PET-OMat-S (machine-learned potential) predicts that NiAs-type IrSn (+0.8% (0001) biaxial strain) has a volume of 20.1 Å³/atom. Measurements on unstrained IrSn (P63/mmc) find a volume of 19.05 Å³/atom (diffraction).